Simulation summary

At the r²SCAN+rVV10 level, rhombohedral YInSe3(10-17) (space group R3m) shows a surface energy γ of 0.6 J/m^2.

According to HSE06 hybrid DFT, orthorhombic SbAsSe3 (space group Pnma) has a theoretical Eg (direct) of 0.99 eV and a theoretical energy gap including spin-orbit interaction of 0.89 eV.

At the r2SCAN meta-GGA level, monoclinic Zr5N2 (space group C2/c) shows an atomic volume of 17 Å³ per atom.

According to r²SCAN+rVV10, monoclinic Cd2InSb5 (space group C2/m) has an atomic volume of 28 Å³ per atom.

At the r²SCAN+rVV10 level, monoclinic CsAlSe2 (space group C2/c) shows a heat of formation of -1.4 eV atom⁻¹.

At the r²SCAN+rVV10 level, the (301) surface of Na3SbTe3 (space group P213) shows a surface energy γ of 0.4 J/m^2.

At the r2SCAN meta-GGA level, orthorhombic lanthanum indate shows a Wulff shape elongation of 1.032, a flatness of the minimum-surface-energy crystal shape of 1.01, a dominant facet family's share of the equilibrium crystal shape (ECS) area of 59 %, an area-averaged γ of the equilibrium crystal shape (ECS) of 1.19 J/m^2, an E_f of a 5 nm nanoparticle of -2.663 eV atom⁻¹ and a sphericity of the Wulff shape of 0.93.

According to r2SCAN meta-GGA, orthorhombic copper antimony disulfide (space group Pnma) has an atomic volume of 22 Å³ per atom. Experiment gives CuSbS2 (Pnma) a volume of 20.69 Å³/atom (diffraction).

According to r2SCAN meta-GGA, monoclinic Ca7Zr4NbO16 (space group Cm) has an atomic volume of 13 Å³ per atom.

According to HSE06 (on a learned potential's structures, which DFT didn't relax again where its forces were small, with any size correction from that potential's own relaxations, and in HSE06's lattice), trigonal Mg3Nb6O11 (space group P-3m1) (remark: here with no correction for the supercell's size) has a lowest barrier to long-range interstitial Cu migration with the HSE06 hybrid functional of 1.269 eV.

According to r²SCAN+U, YMnW2O8 (space group P-1) has an atomic volume of 12 Å³ per atom.

At the r2SCAN meta-GGA level, B2 GdCd shows a ρ of 8.44 g/cm^3, an energy relative to competing phases of -22 meV atom⁻¹, a cohesion energy of 2.91 eV atom⁻¹ and an electronic density of states at the Fermi level N(EF) of 0.57 per eV per atom.

According to HSE06 hybrid DFT, monoclinic LaAg(CO3)2 (space group C2/c) has a heat of formation of -1.9 eV atom⁻¹.

At the r²SCAN+rVV10 level, V_Zn (q = 0) in orthorhombic MgZn2O3 (space group Cmc21) (Zn-rich growth conditions) shows a formation energy of 6.7 eV.

According to HSE06 hybrid DFT, monoclinic Cu2HgSiSe3S (space group Cm) has a theoretical band gap of 1.1 eV.

At the r²SCAN+rVV10 level, triclinic BiRuO5 (space group P1) shows an exfoliation energy of 16.5 meV/Å^2 and an exfoliation energy excluding the vdW contribution of 3.98 meV/Å^2.